crystal & symmetry & system & method & remark & result & measured \\
\hline
TaNb3Co12 & Im-3m & - & r²SCAN & - & density of states within about 0.4 eV of the Fermi level 0.851 states/eV per atom; energy of mixing from TaCo3 and NbCo3 in the Pm-3m structure 0.158 meV/atom & - \\
Rb4KI5 & I4/mmm & - & PBEsol & - & formation energy -1.6 eV/atom & - \\
tetragonal TiNi$_{4}$ intermetallic & I4/m & (110) slab, 11.9 Å thick layer & HSE12s & - & work function 4.0 eV & - \\
tetragonal Sc$_{2}$Pd$_{8}$Te (scandium palladium telluride) & P4/mmm & - & HSE06 & - & density of states within about 0.4 eV of the Fermi level 0.224 states/eV per atom & - \\
triclinic Rh$_{2}$Ga$_{5}$ intermetallic & P$\bar{1}$ & neutral Ga vacancy (V$_{Ga}$) (9-fold site), Rh-rich limit, 28-atom supercell & SevenNet-l3i5 (machine-learned potential) & - & formation energy 0.2 eV & - \\
rhombohedral TiNbC (titanium niobium carbide) & R3m & - & AM05 & - & density of states within about 0.2 eV of the Fermi level 0.744 states/eV per atom; mean Fermi velocity 3.281 10⁵ m/s & - \\
tetragonal Hf$_{2}$NbCN$_{2}$ & I4mm & Hf-site Ti (Ti$_{Hf}$) (next to 4 C and 2 N), 1/10 substitution & HSE06 & doubtful: it includes the strain energy of another functional's geometry & substitution energy -0.1 eV & - \\
Cd5Hg2Se7 & P1 & neutral Cd vacancy (site 2 of 5), 28-atom cell & r²SCAN & - & mean outward shift of the defect site's first shell of neighbours -0.188 Å; largest shift of a host atom 0.242 Å & - \\
AlB2-type UB$_{2}$(11$\bar{2}$0) surface & - & 10.7 Å thick layer & HSE06 & - & density of states within about 0.2 eV of the Fermi level 0.507 states/eV per atom & - \\
Ga5AlP3Sb3 & Pmm2 & neutral P-on-Ga antisite (site 1 of 5), 24-atom cell, from the pure elements & PBEsol & - & formation energy 1.7 eV & - \\
hexagonal UOs$_{2}$ intermetallic & P6$_{3}$/mmc & - & MACE-MPA-0 (machine-learned potential) & - & volume 18 Å³/atom & UOs2 (Fd-3m): volume 17.68 Å³/atom (diffraction) \\
hexagonal Sr$_{2}$NiCuP$_{2}$ (strontium nickel copper phosphide) & P$\bar{6}$m2 & (11$\bar{2}$0) slab, 5.9 Å thick layer & PBEsol & - & density of states within about 0.2 eV of the Fermi level 0.700 states/eV per atom & - \\
ZrPd2In & P4/mmm & (110) surface, 7.2 Å film & vdW-DF3-opt2 & - & work function 4.4 eV & - \\
orthorhombic In$_{3}$Al$_{2}$P$_{2}$As$_{3}$ & Imm2 & - & PBEsol & without LO-TO splitting & highest zone-center phonon frequency 390 cm-1 & - \\
monoclinic Co$_{3}$Pd$_{2}$Ni$_{5}$ intermetallic & Cm & neutral Pd vacancy (V$_{Pd}$) (next to 2 Co, 6 Ni and 5 Pd), simulation box of 30 atoms & HSE06 & doubtful: the cells may be in different spin or electronic states, so their differences needn't come from the stated change & density of states within about 0.4 eV of the Fermi level 0.307 states/eV per atom; spin polarisation near the Fermi level -25.54 %; net spin moment of the cell 32.98 μB; largest spin moment on one atom 2.340 μB & - \\
CuAl2O4 & Fd-3m & W substituting for Al, 1 in 16 & MS1 & - & density of states within about 0.4 eV of the Fermi level 0.224 states/eV per atom; spin polarisation near the Fermi level -97.44 %; net spin moment of the cell 5 μB; largest spin moment on one atom 0.518 μB & - \\